DFT results

SOGGA gives BaTiO3 (barium titanate) (No. 148) a static dielectric constant ε_0 of 17.2. Experiment gives BaTiO3 (P4mm) a static permittivity of 1200 (at 1 MHz).

MACE-MPA-0 (machine-learned potential) predicts that calcio-olivine (dicalcium silicate) has a volume of 14.2 Å³/atom. In the lab, Ca2SiO4 (Pnma) shows a volume of 13.81 Å³/atom (diffraction).

PBEsol predicts that Mo3Ge4Si2 (No. 21) (remark: without LO-TO splitting) has a highest Γ-point phonon frequency of 373 cm⁻¹.

GFN1-xTB (tight binding) gives Pb5SSe3Te (I4mm) (-0.75% uniaxial strain along [001]) a volume of 27.1 Å³/atom.

r²SCAN predicts that ScPtPdZn (No. 119) has an a of 4.127 Å, a length of lattice vector c of 7.336 Å, a crystal density of 10.95 g/cm³ and an avg. NN distance r_NN of 2.761 Å.

rev-vdW-DF2 predicts that LiCu3TiTe4 (P-43m) has a volume of 24.9 Å³/atom.

r²SCAN predicts that Sc2SiGeO7 (No. 8) (remark: doubtful: the cell and its end members may not have kept one structure) has an E_mix (ref. Sc2Si2O7 and Sc2Ge2O7, both C2/m) of 4.904 meV/atom.

r²SCAN predicts that Y3LuAg2O4 (No. 38) has an average DOS within approximately ±0.4 eV of the Fermi level of 0.177 states/eV per atom, a Γ-point frequency of the computational cell's topmost phonon branch of 603.9 cm⁻¹ and an E_mix (ref. Y2AgO2 and Lu2AgO2, both I4/mmm) of 2.098 meV/atom.

rVV10 gives In2ZrN2 (R-3m) an electron band mass of 2.04 m0.

GFN1-xTB (tight binding) predicts that AlB5P5As (No. 6) (+2% uniaxial strain along [010], other dimensions held) has a strain energy E_s of 4.284 meV/atom and a σ_uniaxial (tensile > 0) of 4.946 GPa.

PBEsol gives KBaSb (F-43m) a bulk modulus B_0 of 21 GPa.

HSE06 predicts that Zn2Cd2SSe2Te (No. 8) has an E_mix (ref. Zn4SSe2Te and Cd4SSe2Te, both Cm) of 15.55 meV/atom.

PET-MAD-S 1.6 (machine-learned potential) gives Ba4Zn2Sb3P (No. 8) a minimum optical phonon frequency ω_min at the Γ point (imaginary modes negative) of 47.40 cm⁻¹.

r2SCANh gives PbCaF4 (I41/amd) a calculated lowest direct bandgap of 6.165 eV.

PET-OMat-S (machine-learned potential) predicts that CaSc2Rh3 (No. 123) (on the lattice of CaSc2Pt3) (remark: without LO-TO splitting) has a highest Γ-point phonon frequency of 254 cm⁻¹.

r²SCAN predicts that Z-phase TaCrN has an average DOS within approximately ±0.2 eV of the Fermi level of 0.339 states/eV per atom.